{"compound": "B5Bi2P2Sb", "space_group": "R3m, #160", "method": "DFT (r2SCAN)", "atomic volume [Å3/atom]": 16.4}
{"compound": "Al3Ti2W", "space_group": "Amm2, #38", "system": "-1.2% uniaxial strain parallel to [001]", "method": "DFT (r2SCAN)", "atomic volume [Å3/atom]": 15.6}
{"compound": "CoNi", "space_group": "Pm-3m, #221", "method": "mBEEF", "atomic volume [Å3/atom]": 11.1}
{"compound": "MgCdCo2Ni2In2", "space_group": "P-4m2", "method": "DFT-PBEsol", "atomic volume [Å3/atom]": 14.3}
{"compound": "BiIn2O6Y", "space_group": "P-6m2, #187", "method": "DFT-PBEsol", "atomic volume [Å3/atom]": 14.6}
{"compound": "CGe6Si5", "space_group": "P3m1, #156", "method": "GFN1-xTB (tight binding)", "atomic volume [Å3/atom]": 21.5}
{"compound": "BaCaMg4P4", "space_group": "Cmme", "method": "hybrid DFT (HSE06)", "atomic volume [Å3/atom]": 22.7}
{"compound": "GaMg2", "space_group": "Pnma, #62", "method": "DFT-PBEsol", "atomic volume [Å3/atom]": 19.6, "observed": "GaMg2 (P-62c): volume = 20.15 Å³/atom (diffraction)"}